| crystal | symmetry | system | theory | result | observed |
|---|---|---|---|---|---|
| VScO4 | Cmcm | - | HSE06 | photon energy at which the absorption coefficient reaches 10 μm⁻¹ 5.352 eV; reflectivity at 589 nm 11.29 %; refractive index at 589 nm 2.012; imaginary refractive index (589 nm) 0.000; refractive index at 193 nm 2.159; imaginary refractive index (193 nm) 1.142 | - |
| TaTi2SnSe8 | P3m1 | neutral Se vacancy (site 5 of 8), 36-atom cell, from the pure elements | r2SCAN+D3(BJ) | defect formation enthalpy ΔH_f 2.8 eV | - |
| Zn3Cd2Se2Te3 (010) surface | Cm | 8.6 Å thick film | PBEsol+D3 | CBM depth below vacuum 3.6 eV | - |
| 2H-CdI2 | P-3m1 | 2D sheet, 3-layer | PBE0@PBE | calculated bandgap 4.0 eV | CdI2 (P-3m1): band gap = 3.48 eV (an indirect gap, at 77 K, by optical absorption, on a single crystal) |
| ZnTl13Ba7S14 | R3 | - | PBEsol | calculated largest energy gap near the Fermi level 0.767 eV; calculated highest occupied to lowest unoccupied eigenvalue gap 0.170 eV | - |
| beta-Mn-type Ag2Pd3S | - | - | r2SCAN | calculated bandgap 0.0 eV | Ag2Pd3S (phase not stated): band gap = 0 eV (a metal, no gap) |
| RhFe2Zr3 | - | (110)-oriented slab, slab thickness ca. 9 Å, Miller indices {110} in the underlying cubic lattice, Co substitution at the outermost Fe positions | PBEsol | nearest-neighbor distance averaged over all atoms 2.609 angstrom; vertical distance between the top and bottom atoms 6.901 angstrom; nearest-neighbour distance from a substitution site to the rest of the slab 2.466 angstrom | - |
| PtCoFe6 | Pmmm | - | r2SCAN | lattice constant a 2.882 angstrom; unit cell dimension b 4.142 angstrom; length of lattice vector c 8.228 angstrom | - |
| In5GaN6 | Cm | neutral In vacancy (site 3 of 5), 36-atom cell | r2SCAN+rVV10 | net spin magnetization integrated over the cell 3 Bohr magnetons; maximum local spin moment 0.701 Bohr magnetons | - |
| Ir5Fe (010) surface | Cm | 4.1 Å thick film | r2SCAN | DOS near E_F (about ±0.2 eV) 0.992 states/eV per atom; near-E_F spin polarization -3.80 %; maximum local spin moment 3.301 Bohr magnetons | - |
| T′-phase CuLa2O4 | - | point defect Te_Cu, 1-in-5 replacement | r2SCAN | lattice constant a 4.035 angstrom; length of lattice vector c 12.66 angstrom; average bond length at the dopant site (4 nearest neighbors) 2.176 angstrom; relative change in mean atomic volume 2.496 % | - |
| VW3N4 | Imm2 | (100) surface, 5.7 Å film | HSE06 | calculated bandgap 0.0 eV | - |